DFT results

r2SCAN-L predicts that ZrTiGeSi3 in C2, monoclinic has a D(E) averaged from about 0.2 eV below to about 0.2 eV above E_F of 0.350 states/eV per atom.
optB86b-vdW predicts that Pt2P3N in P2_1, monoclinic (remark: doubtful: it includes the strain energy of another functional's geometry) has a ΔH_f of -0.40 eV per atom.
MACE-MPA-0 (machine-learned potential) gives CaRu2S4O2 in C2 (remark: doubtful: the cell and its end members may not have kept one structure) a mixing energy relative to CaRu2O6 and CaRu2S6 in the P-31m structure of 69.43 meV per atom.
rev-vdW-DF2 predicts that In2GaAlAs3P in Cm, monoclinic (remark: doubtful: it includes the strain energy of another functional's geometry) has a mixing energy relative to In2GaAlAs4 and In2GaAlP4 in the Cm structure of 6.536 meV per atom.
r2SCAN+D3(BJ) predicts that AlPSSe3 in P1, triclinic has a conduction-band effective mass of 0.64 mₑ.
Experimentally, Si3N4 (Fd-3m) has a band gap of 4.8 eV (c (cubic)). WC predicts that gamma-silicon nitride in Fd-3m, cubic has a calculated E_gap of 3.36 eV.
GGA-PBEsol predicts that IrIn2 intermetallic in P-62m, hexagonal has a D(E) averaged from about 0.2 eV below to about 0.2 eV above E_F of 0.374 states/eV per atom, a VRH shear modulus G of 36.48 GPa, a Young's modulus (Voigt–Reuss–Hill average) of 99.69 GPa, a stiffness matrix element C11 of 201.9 GPa, a stiffness matrix element C12 of 119.2 GPa and a stiffness matrix element C13 of 114.1 GPa.
GGA-PBEsol predicts that Ca2Mg4TeS5 in C2/m, monoclinic has a mean interatomic distance between sulfur and its 6 nearest neighbouring atoms of 2.715 Å and a mean interatomic distance between tellurium and its 6 nearest neighbouring atoms of 2.834 Å.
rVV10 predicts that Ca2GeI6 in R-3m, rhombohedral (in the unit cell of Sr2GeI6) (remark: without LO-TO splitting) has a highest Γ-point phonon frequency of 209 cm-1.
GGA-PBEsol predicts that Mg6NiPtPd4 in I4/mmm (-0.8% uniaxial strain along [001]) has a V/N of 15.2 Å3/atom.
GGA-PBEsol predicts that LaYIr2B2N2 in P4mm, tetragonal has a stiffness matrix element C33 of 354.1 GPa, a stiffness matrix element C44 of 85.78 GPa, a Poisson's ratio (Hill) of 0.312, a polycrystalline longitudinal sound velocity of 5.672 km s⁻¹, a speed of sound (shear waves, polycrystal) of 2.966 km s⁻¹ and a Θ_D (elastic) of 416.6 K.
In the lab, Mn2As (P4/nmm) shows a volume of 14.86 Å³/atom (diffraction). MS-B86bl gives Mn2As (dimanganese arsenide) in P4/nmm, tetragonal a V/N of 13.5 Å3/atom.